Computed values

According to DFT-HSE06, monoclinic Zn2HgMgTeSe3 (space group Cm) has a bulk modulus of 51 GPa.
As measured, LiIO3 (P63) has a band gap of 4.37 eV (298 K). According to DFT-r2SCAN, α-LiIO3 has a calculated band gap of 4.26 eV.
According to DFT-PBEsol, YZrN2 (space group P4/mmm) (remark: without LO-TO splitting) has a highest zone-center phonon frequency of 523 cm-1.
At the DFT-r2SCAN level, Mg2CdZn3Se6 (space group P3m1) shows a formation energy of -1.02 eV/atom.
At the DFT-HSE06 level, trigonal Ag2SrSe2 (space group P-3m1) shows a lowest optical phonon at the zone centre (negative if imaginary) of 52.58 cm⁻¹.
According to DFT-PBEsol, Na2ZnSnSe2S2 (space group C2) (remark: doubtful) has a static dielectric constant of 8.2.
Measurements on S (orthorhombic S8, Fddd) find a highest zone-centre phonon of 470 cm⁻¹ (powder, Raman). According to rVV10, monoclinic S (space group C2/m) (remark: without LO-TO splitting) has a highest zone-center phonon frequency of 696 cm-1.
According to DFT-r2SCAN, ScNaS2 (space group R-3m) has a calculated smallest direct gap of 2.840 eV.